Computed values

## CH$_{3}$SiNO (Pnma)
rVV10 results
calculated minimum direct band gap: 5.528 eV

## SbNO (Cc)
DFT-PBEsol results
calculated minimum direct band gap: 1.615 eV

## Sn$_{3}$Nb$_{2}$S$_{10}$ (C2/m)
mBEEF results
calculated minimum direct band gap: 0.375 eV

## AlIn$_{4}$P$_{3}$Sb$_{2}$ (Imm2)
hybrid DFT (HSE06) results
calculated minimum direct band gap: 0.760 eV

## Mg$_{4}$Hg$_{3}$CdS$_{2}$Se$_{6}$ (Cm), [010] axis strained by +2%, remaining dimensions unchanged
GW (G0W0@r2SCAN) results
calculated minimum direct band gap: 1.023 eV

## orthorhombic PbCsBr$_{3}$
SOGGA11-X results
calculated minimum direct band gap: 5.407 eV
median optical transition energy: 9.045 eV

## C12H12N2Te2 (P-1), at 2 GPa
HISS results
calculated minimum direct band gap: 2.170 eV
m$_{h}$* (harmonic average over directions): 0.920 mₑ

## WSSe (P3m1), +1.5% biaxial strain in the (0001) plane, other dimensions held
N12-SX results
calculated minimum direct band gap: 0.914 eV
experiment: WSSe (alloy, P63/mmc): optical gap 1.77 eV (1 layer, micro-photoluminescence peak)

## GeC (R3m)
WC results
calculated minimum direct band gap: 3.248 eV

## AgLuOSe (P4/nmm)
DFT (LDA) results
calculated minimum direct band gap: 0.885 eV

## CdLaCsTe$_{3}$ (Cmcm), [100] axis strained by +1.5%, remaining dimensions unchanged
hybrid DFT (HSE06) results
calculated minimum direct band gap: 2.510 eV
energy difference ΔE with respect to the unstrained lattice: 1.059 meV/atom
uniaxial stress (tension positive): 0.614 GPa

## tetragonal LaGeO₂Br (I4mm)
DFT (r2SCAN) results
calculated minimum direct band gap: 3.325 eV

## FeAlAg$_{2}$Cl$_{6}$I$_{2}$ (P1), AFM, alternating (010) planes
hybrid DFT (HSE06) results
calculated minimum direct band gap: 2.601 eV
maximum local spin moment: 3.958 μ_B

## PbSnBe$_{2}$As$_{4}$ (I$\bar{4}$), P = 3 GPa
hybrid DFT (HSE06) results
calculated minimum direct band gap: 0.872 eV

## SO$_{3}$ (P$\bar{4}$2$_{1}$c), P = 3 GPa
rev-vdW-DF2 results
calculated minimum direct band gap: 5.213 eV

## HgRb$_{2}$Cs$_{2}$Sb$_{2}$ (R$\bar{3}$m)
RS-DDH results
calculated minimum direct band gap: 1.754 eV

## LiLuRhSb (F-43m)
HISS results
calculated minimum direct band gap: 1.355 eV
m$_{h}$* (harmonic average over directions): 0.197 mₑ

## chalcopyrite SnCdP$_{2}$, -1% (100) biaxial strain
vdW-DF2 results
calculated minimum direct band gap: 0.474 eV
experiment: unstrained SnCdP2 (chalcopyrite, I-42d): band gap 1.17 eV (298 K, direct)

## Ba3Sr5Ti8O24 (P4/mmm)
TPSS results
calculated minimum direct band gap: 1.892 eV

## Hg$_{2}$Cd$_{2}$Te$_{3}$S (P1), uniaxially strained by -2% along [001]
hybrid DFT (HSE06) results
calculated minimum direct band gap: 0.697 eV
energy difference ΔE with respect to the unstrained lattice: 1.069 meV/atom
uniaxial stress (tension positive): -0.498 GPa

## Ga$_{8}$TeSe$_{4}$S$_{3}$ (P3m1), -2.4% (0001) biaxial strain
GW (G0W0@r2SCAN) results
calculated minimum direct band gap: 1.461 eV

## Ga$_{4}$AlNP$_{4}$ (P1), -2.4% (001) biaxial strain
DD-RSH-CAM results
calculated minimum direct band gap: 2.420 eV

## ZnBa$_{2}$O$_{3}$ (Immm), [100] axis strained by +2%, remaining dimensions unchanged
MGGAC results
calculated minimum direct band gap: 1.233 eV

## Ga$_{3}$B$_{2}$As$_{5}$ (Imm2)
DFT (r2SCAN) results
calculated minimum direct band gap: 0.978 eV